{"compound": "cubic ZnS", "method": "HSE03", "calculated band gap [eV]": 3.24, "experimental value": "band gap 3.66 eV (zincblende, 300 K, direct)"}
{"compound": "rock-salt HfN", "system": "at 6 GPa", "method": "PBE", "calculated band gap [eV]": 0.00, "experimental value": "HfN (Fm-3m) at ambient pressure: band gap 0 eV (a metal, no gap)"}
{"compound": "rhombohedral RbO3Br", "space_group": "No. 160", "method": "HSE06", "calculated band gap [eV]": 5.07}
{"compound": "MgZn2O3", "space_group": "I4/mmm", "system": "-2.25% uniaxial strain along [001]", "method": "HSE06", "calculated band gap [eV]": 3.44, "experimental value": "MgZn2O3 (alloy, P63mc): band gap 3.99 eV (film, optical transmission)"}
{"compound": "tetragonal AgSn", "space_group": "No. 141", "method": "WC", "calculated band gap [eV]": 0.00}
{"compound": "trigonal HfRuN", "space_group": "No. 156", "method": "r²SCAN", "calculated band gap [eV]": 0.00}
{"compound": "tetragonal Ca3BN3", "space_group": "No. 123", "system": "biaxially strained by -3.6% in the (001) plane", "method": "HSE06@PBE", "calculated band gap [eV]": 1.61}
{"compound": "tetragonal SnSi2", "space_group": "No. 119", "method": "HSE03", "calculated band gap [eV]": 0.63}
{"compound": "tetragonal AlB2N3", "space_group": "No. 119", "method": "GW (G0W0@PBE)", "calculated band gap [eV]": 4.58}
{"compound": "GaBP2", "space_group": "P-4m2", "system": "on the lattice of GaBAs2", "method": "LDA", "calculated band gap [eV]": 0.47}
{"compound": "AlSb", "method": "PBE+D3", "calculated band gap [eV]": 1.25, "experimental value": "band gap 1.6 eV"}
{"compound": "CaPb3", "space_group": "Pm-3m", "method": "PBE", "calculated band gap [eV]": 0.00, "experimental value": "band gap 0 eV (L1_2, a metal, no gap)"}
{"compound": "cubic CsCdH3", "space_group": "No. 221", "method": "r²SCAN", "calculated band gap [eV]": 0.00}
{"compound": "rock-salt CaTe", "space_group": "Fm-3m", "system": "-3% biaxial strain in the (111) plane", "method": "GW (G0W0@PBE)", "calculated band gap [eV]": 2.44, "experimental value": "unstrained CaTe (Fm-3m): optical gap 4.1 eV"}
{"compound": "hexagonal TaLuS2", "space_group": "No. 187", "method": "r²SCAN", "calculated band gap [eV]": 0.00}
{"compound": "tetragonal PtS", "space_group": "No. 131", "system": "+1% [001] uniaxial strain", "method": "PBEsol", "calculated band gap [eV]": 0.45, "experimental value": "PtS (tetragonal, B17, P42/mmc): band gap 0.64 eV (polycrystal, thermal gap, p-type)"}